{"compound": "cubic Sc2O3", "space_group": "Ia-3", "system": "F on O's site next to a vacancy of Sc", "method": "HSE06", "remark": "the host may rearrange around F_O–v_Sc(+2); the host may rearrange around F_O–v_Sc(+1)", "transition level above valence band (+2/+1) [eV]": 0.66, "transition level below conduction band (+2/+1) [eV]": 5.04}
{"compound": "GaS", "space_group": "No. 166", "method": "r2SCAN+rVV10", "volume [Å³ per atom]": 21.6, "experiment": "GaS (P63/mmc): volume = 21.57 Å³/atom (diffraction)"}